Simulation summary

| crystal | space group | method | cell volume per atom [Å3/atom] | lab value |
|---|---|---|---|---|
| Ga3SiCN3 | P3m1 | r²SCAN | 11 | - |
| Ag2CdGeS4 | Pmn21 | r2SCANh | 23 | - |
| 2H-BaNiO3 | P63/mmc | r²SCAN | 13 | volume 13.20 Å³/atom (diffraction) |
| Ta2BS | P63/mmc | r²SCAN | 14 | - |
| ScRuZn2 | Fm-3m | r²SCAN | 15 | - |
| Na2CdSnS4 | I-4 | HSE06 | 27 | - |
| Fe5Al4Si | P4/mmm | r²SCAN | 12 | - |
| Ca3RuO6 | R-3 | r²SCAN | 14 | - |
| Sr2OsO3 | Immm | r²SCAN | 15 | - |
| Mn2Ni | Immm | r²SCAN | 13 | - |
| AgCoF6 | P-1 | r2SCAN+U | 13 | - |
| SrCu4Si | Cmmm | r²SCAN | 16 | - |
| NbVO5 | Pnma | r2SCAN+rVV10 | 16 | - |
| Cd3MnTe4 | I-42m | r²SCAN | 34 | - |
| Hf4C3 | C2/m | r²SCAN | 14 | - |
| Au2Cd3In | P3m1 | r²SCAN | 22 | - |